{"compound": "Mg4ZnHgAs4", "space_group": "P3m1", "system": "-4.5% [0001] uniaxial strain", "method": "DFT (PBEsol)", "remark": "doubtful: the gap is so narrow that the bands may be crossed or inverted", "calculated smallest direct gap [eV]": 0.456}
{"compound": "SrLi2SiTe4", "space_group": "I222", "method": "WC", "volume [Å³ per atom]": 29.3}
{"compound": "B2 CuSc", "space_group": "Pm-3m", "observed": "volume = 17.26 Å³/atom (diffraction)", "method": "DFT (PBEsol)", "volume [Å³ per atom]": 16.6}
{"compound": "C18H16S2", "space_group": "P21/c", "system": "external pressure of 4.5 GPa", "method": "HSEsol", "remark": "doubtful", "electron effective mass [electron masses]": 2.26}
{"compound": "Pb4Sn2S3Se3", "space_group": "Cm", "system": "under biaxial strain of -1.5% in the (100) plane", "method": "optB88-vdW", "volume [Å³ per atom]": 28.7}
{"compound": "PbCd2Se3", "space_group": "P21/m", "method": "vdW-DF3-opt1", "remark": "doubtful: it includes the strain energy of another functional's geometry", "formation energy [eV per atom]": -0.44}
{"compound": "WPtNi6", "space_group": "P4/mmm", "method": "PET-OMat-S (machine-learned potential)", "bulk modulus [GPa]": 215}
{"compound": "LuBiO4", "space_group": "P21/c", "system": "+1% strain along the [001] axis, no transverse cell relaxation", "method": "HSE06 hybrid DFT", "calculated smallest direct gap [eV]": 2.381}
{"compound": "Na3SeO4F", "space_group": "I4/mcm", "method": "HSE06 hybrid DFT", "density [g/cm³]": 3.220, "mean distance to the nearest neighbour [Å]": 1.993, "lattice constant a [Å]": 6.583, "lattice constant c [Å]": 10.99, "mean distance from the Na site to its first shell of neighbours [Å]": 2.564}
{"compound": "Sr2CoPd3Ga4", "space_group": "P-4m2", "method": "r2SCAN meta-GGA", "density of states within about 0.2 eV of the Fermi level [states/eV per atom]": 0.481, "spin polarisation near the Fermi level [%]": 3.96, "largest spin moment on one atom [μB]": 1.638}
{"compound": "Re3S4Se2", "space_group": "P3m1", "method": "HSE06+D3(BJ)", "density of states within about 0.2 eV of the Fermi level [states/eV per atom]": 0.469}
{"compound": "Cu3Ge", "space_group": "Pm-3m", "system": "external pressure of 9 GPa", "method": "r2SCAN meta-GGA", "volume [Å³ per atom]": 11.8}
{"compound": "Ti2Co", "space_group": "I4/mmm", "system": "+2.4% uniaxial strain along [110]", "method": "LDA (VWN)", "density of states within about 0.2 eV of the Fermi level [states/eV per atom]": 0.976, "mean Fermi velocity [10⁵ m/s]": 2.578, "largest spin moment on one atom [μB]": 0.000}
{"compound": "Hf2W2N3", "space_group": "Imm2", "system": "under biaxial strain of -1% in the (010) plane", "method": "DFT (PBEsol)", "density of states within about 0.2 eV of the Fermi level [states/eV per atom]": 0.464, "energy relative to the unstrained cell [meV/atom]": 5.641, "mean in-plane stress, positive in tension [GPa]": -7.697}
{"compound": "Mn2RuSn", "space_group": "F-43m", "system": "↑↑↓↓", "method": "DFT (PBEsol)", "remark": "doubtful", "density of states within about 0.4 eV of the Fermi level [states/eV per atom]": 1.132, "energy relative to the parallel start [meV per Mn atom]": -98.30}
{"compound": "C6H14As4O4Te2", "space_group": "P-1", "method": "HSE06+D3(BJ)", "calculated smallest direct gap [eV]": 1.395, "hole mass (harmonic mean over directions) [m_e]": 1.499}
{"compound": "Mo2WVSe5Te3", "space_group": "Pm", "system": "external pressure of 4.5 GPa", "method": "optB88-vdW", "remark": "doubtful: the average over energy may be far from the value at the Fermi level itself, and can even change the other way", "density of states within about 0.4 eV of the Fermi level [states/eV per atom]": 0.366}
{"compound": "CrPt4Ni3", "space_group": "I4/mmm", "system": "-1.2% [001] uniaxial strain", "method": "DFT-LDA", "density of states within about 0.2 eV of the Fermi level [states/eV per atom]": 1.534, "spin polarisation near the Fermi level [%]": 8.33, "largest spin moment on one atom [μB]": 1.816, "magnetocrystalline anisotropy (positive for an easy axis) [meV/atom]": -0.059, "magnetocrystalline anisotropy per volume (positive for an easy axis) [MJ/m³]": -0.747, "orbital moment of the most magnetic element [μB]": 0.071}
{"compound": "HfMoSe4", "space_group": "Cm", "method": "r2SCAN+D3(BJ)", "volume [Å³ per atom]": 22.3}
{"compound": "KZn4As3", "space_group": "P4/mmm", "method": "HSE06 hybrid DFT", "calculated band gap [eV]": 0.75}
{"compound": "Ti8N", "space_group": "P42/mnm", "method": "HISS", "calculated band gap [eV]": 0.00}
{"compound": "Mg2AgBr5", "space_group": "Cmcm", "method": "HSE06 hybrid DFT", "volume [Å³ per atom]": 28.2}
{"compound": "WMoO6", "system": "sheet", "method": "LDA+SOC", "remark": "doubtful", "ionization energy [eV]": 8.48}
{"compound": "NaAu3ZrTe4", "space_group": "P-42m", "method": "DFT (PBEsol)", "shear modulus (Hill average) [GPa]": 8.47, "Young's modulus (Hill average) [GPa]": 24.03, "elastic constant C11 [GPa]": 72.59, "elastic constant C12 [GPa]": 40.35, "elastic constant C13 [GPa]": 37.57}
{"compound": "FeCo6Pd", "space_group": "Pmm2", "method": "PBEsol+DMFT", "largest lasting moment of a d shell in the paramagnet [μB]": 2.192, "largest instantaneous moment of a d shell [μB]": 2.583}
{"compound": "In3Al2Sb3P2", "space_group": "C2/m", "method": "PET-MAD-S 1.6 (machine-learned potential)", "remark": "without LO-TO splitting", "highest zone-center phonon [cm⁻¹]": 290}
{"compound": "beta-PbO", "space_group": "Pbcm", "system": "+0.8% uniaxial strain along [001]", "method": "r2SCAN+D3(BJ)", "electron effective mass [electron masses]": 0.34}
{"compound": "KAgC2N2", "space_group": "R-3m", "method": "TASK", "hole mass (harmonic mean over directions) [m_e]": 4.386}
{"compound": "LaTeO", "space_group": "Cmce", "method": "r2SCAN meta-GGA", "volume [Å³ per atom]": 23.7}
{"compound": "Fe2IrZn", "space_group": "Cmmm", "system": "120° spiral magnetic order", "method": "DFT (PBEsol)", "mean distance to the nearest neighbour [Å]": 2.565}
{"compound": "CdPb4S5", "space_group": "I4/mmm", "system": "+2% strain along the [100] axis, no transverse cell relaxation", "method": "DFT (PBEsol)", "electron effective mass [electron masses]": 0.24}
{"compound": "Li2HfZr3N6", "space_group": "Cm", "system": "external pressure of 2 GPa", "method": "DFT (PBEsol)", "volume [Å³ per atom]": 11.4}